DFT results

Crystal, Symmetry, Case, experiment, Method, Remark, Calculated band gap [eV]
orthorhombic Ba6Zn2HgIn3, No. 71, "[010], [100] shear strain component = +4.5%", -, PBEsol, -, 0.00
luzonite Cu3AsS4, -, under an applied pressure of 6 GPa, Cu3AsS4 (I-42m) at ambient pressure: band gap = 1.2 eV, revTPSS, doubtful: the gap is so narrow that the bands may be crossed or inverted, 0.08
monoclinic Mo2PtS6, No. 12, under an applied pressure of 6 GPa, -, HSE06+D3(BJ), -, 0.00
Al6SbAs5, R3, -, -, HSE06, -, 2.14
BaBiF6, R-3m, at 8 GPa, -, SCAN, -, 0.00
La5As4Sb, R-3m, -, -, HSE06, -, 0.00
CClN, I4mm, at 3 GPa, -, r²SCAN, -, 5.16
rhombohedral La2GeBr2, No. 166, -, -, optB88-vdW, -, 0.27
trigonal LaAgSeSO8, No. 156, "biaxial ε∥ = -1.2%, (0001) plane", -, TM, -, 3.02
Sn4C3O, R-3m, -, -, vdW-DF-C09, -, 0.00
KPuCO5, P63/mmc, -, -, PBEsol+SOC, -, 0.57
rhombohedral Ag2CuAl4, No. 160, "biaxial ε∥ = -2%, (0001) plane", -, TASK, -, 0.00
trigonal Pt2ZnGe2, No. 164, under an applied pressure of 6 GPa, -, rev-vdW-DF2, -, 0.00
Ruddlesden-Popper Ba2ZrO4, I4/mmm, +1% uniaxial strain along [001], -, HSE06, -, 4.68
rhombohedral ordered Mg0.25Hg0.75S0.5Se0.5, No. 160, "biaxial ε∥ = -2%, (0001) plane", -, HSE06, -, 0.51
monoclinic Ag2CuAu9, No. 12, -, -, HISS, -, 0.00